Simulation summary

Compound & Space group & System & Method & Theoretical energy band gap [eV] & experiment \\
\hline
ordered In$_{0.5}$Al$_{0.5}$P$_{0.5}$As$_{0.5}$ & Pm & -1.5% uniaxial strain parallel to [010] & DFT-r2SCAN & 1.38 & - \\
Al5P4As & Imm2 & -3% uniaxial strain along [100] & HSE06@PBE & 1.79 & - \\
hexagonal GaTe & P6$_{3}$/mmc & - & r2SCAN+D4 & 0.25 & GaTe (P63/mmc): smallest direct gap = 1.45 eV (film, optical transmission) \\
Li$_{4}$HfCO$_{6}$ & C2 & external pressure of 16 GPa & DFT (LDA) & 4.21 & - \\
PdNi & R$\bar{3}$m & +1.5% equibiaxial strain in (0001) & DFT-PBE & 0.00 & - \\
4H-C & - & uniaxial strain ∥ [0001]: +1.6%, transverse dimensions constant & GW (G0W0 from PBEsol) & 5.89 & unstrained C (phase not stated): band gap = 5.47 eV (300 K) \\
ordered YGa$_{0.5}$Al$_{0.5}$N$_{2}$ & P2/m & - & GW (G0W0 from PBE) & 1.77 & - \\
BaAl2HfO6 & R32 & - & DFT-HSE06 & 4.72 & - \\
ordered Ge$_{0.75}$Si$_{0.25}$ & P3m1 & - & DFT-HSE06 & 0.59 & - \\
KO$_{3}$Cl phase II & - & - & DFT-PBEsol & 5.00 & KO3Cl (P21/m): band gap = 8.0 eV (reflection and photoemission yield spectra) \\
CaPtGa & Pnma & uniaxial strain ∥ [100]: +2%, transverse dimensions constant & DFT-PBEsol & 0.00 & - \\
Sr2AlNbO6 & P4/mmm & - & PBE0@PBE & 3.20 & - \\